## Ag₁₄Co₁₆Mn₄TeO₄₂ (space group P3)
r2SCAN+U+rVV10 results
energy barrier for interlayer sliding: 1.12 meV Å⁻²

## Ba21W6MoO42 (space group R-3)
r2SCANh results
net spin moment: 0.00 μB/atom

## Ta₂₂TlGa₅SnC₁₆ (space group R3m)
r2SCAN results
formation energy from the elements: -0.61 eV atom⁻¹

## GeTa₂O₆ (space group Cc)
r2SCAN+rVV10 results
crystallographic density Dx: 7.84 g/cc
ΔE vs. competing phases: 22 meV/atom
cohesive energy per atom: 6.94 eV atom⁻¹

## SrRh₃O₆ (space group P2₁/m)
r2SCAN results
remark: the magnetic order is undecided
maximum local magnetic moment: 0.18 Bohr magnetons
Js: 0.00 T
Fermi-level spin polarization magnitude: 0.00 %
energy of the lowest non-ferromagnetic order relative to the ferromagnetic state: 0.0 meV per magnetic atom

## Ca₂DyTaO₆ (space group R3)
r2SCAN results
remark: 4f moments left out
net spin moment: 0.00 μB/atom

## cadmium aluminate (space group Pnma), start: HSE06
G0W0@HSE06 (with r2SCAN's spin-orbit coupling added) results
smallest direct quasiparticle gap from G0W0 on top of HSE06, including SOC: 5.65 eV
minimum direct gap minus fundamental gap (G0W0 on HSE06, with spin-orbit coupling): 0.00 eV

## LiTa(BO₃)₂ (space group R3̄)
r2SCAN+U results
calculated band-gap energy: 4.59 eV

## Cs₂Hf₁₅Al₃Bi₆ (space group P3̄m1)
r2SCAN+rVV10 results
formation energy from the elements: -0.30 eV atom⁻¹

## ramsdellite-type titanium dioxide
r2SCAN results
crystallographic density Dx: 3.90 g/cc
ΔE vs. competing phases: 57 meV/atom
cohesive energy per atom: 6.72 eV atom⁻¹
expt.: density = 3.87 g/cm³ (TiO2-R (ramsdellite)); TiO2 (phase not stated): cohesive energy = 458 kcal/mol (experimental atomization energy)

## Ni₅Zn₃Ga₂ (space group Cmmm)
r2SCAN results
crystallographic density Dx: 8.92 g/cc
ΔE vs. competing phases: 6 meV/atom
cohesive energy per atom: 3.65 eV atom⁻¹
DOS at EF: 0.42 per eV per atom

## CsNb₁₆Si₄Te₁₆ (space group I4/m)
r2SCAN+rVV10 results
crystal elongation from the Wulff construction: 8.35
particle flatness (Wulff model): 1
area fraction of the dominant facet family in the Wulff shape: 64 %
average surface energy γ_avg of the Wulff particle: 0.20 J/m2
ΔEf (5 nm particle): -0.684 eV atom⁻¹
sphericity (Wulff construction): 0.62

## GdBi7MnGe7Te20 (space group Cm)
r2SCAN+rVV10 results
cell volume per atom: 31.1 Å^3/atom

## BeB10C4 (space group C2)
r2SCAN results
formation energy from the elements: 0.00 eV atom⁻¹

## CsNi₄Ge₃ (space group P4/mmm)
r2SCAN+rVV10 results
cell volume per atom: 18.3 Å^3/atom

## LaYCdSe₄ (space group Imma)
r2SCAN+rVV10 results
cell volume per atom: 30.2 Å^3/atom

## V₁₃S₁₆ (space group P1̄)
r2SCAN results
maximum local magnetic moment: 2.16 Bohr magnetons
Js: 0.00 T

## Mg₁₄SnTe₁₆ (space group Imm2)
HSE06 results
calculated band-gap energy: 1.40 eV

## TaNiGe (space group F-43m)
r2SCAN results
calculated band-gap energy: 0.00 eV

## Ho₂AlGe₂(011) (space group Immm)
r2SCAN results
vacuum work function: 3.49 eV

## B20 MnSi (space group P213)
r2SCAN results
cell volume per atom: 11.8 Å^3/atom
expt.: volume = 11.82 Å³/atom (diffraction)

## AgZnAlTe₃ (space group Cm)
r2SCAN+rVV10 results
formation energy from the elements: -0.43 eV atom⁻¹

## Ag2MgSnS4 (space group I-4)
r2SCAN+rVV10 results
B0: 60 GPa

## La4NiS3 (space group P2/c), (111) surface, no spin
r2SCAN results
E_surf: 0.86 J/m2

## TbWN₃ (space group Iba2)
r2SCAN results
formation energy from the elements: -1.18 eV atom⁻¹

## HgBeTe2 (space group P-42c), interstitial H
the study of a defect (r2SCAN+rVV10, against HSE06's band edges) results
defect formation energy for a midgap Fermi level, minimized over the allowed atomic chemical potentials: 1.87 eV

## Ba2WO5 (space group Pnma), interstitial H
r2SCAN, against HSE06's band edges results
EC − ED: 0.64 eV
deepest defect level measured from the nearest band edge: 0.64 eV
ΔE_form(H_i, q = +1, EF = E_VBM) for a H₂ gas reservoir: -2.16 eV

## CoPd (space group P4/nmm)
r2SCAN results
cell volume per atom: 12.9 Å^3/atom

## Fe₂ZrGa (space group Fm3̄m)
r2SCAN results
formation energy from the elements: -0.09 eV atom⁻¹

## skutterudite iridium triantimonide
HSE06 results
calculated lowest direct bandgap: 0.73 eV
calculated Eg (with SOC): 0.74 eV

## rhodium monotelluride (space group P2₁/c)
r2SCAN+rVV10 results
cell volume per atom: 20.1 Å^3/atom
expt.: RhTe (P63/mmc): volume = 19.51 Å³/atom (diffraction)

## Ga₂₃Si₂As₁₂P₁₁ (space group P3m1)
HSE06 results
formation energy from the elements: -0.42 eV atom⁻¹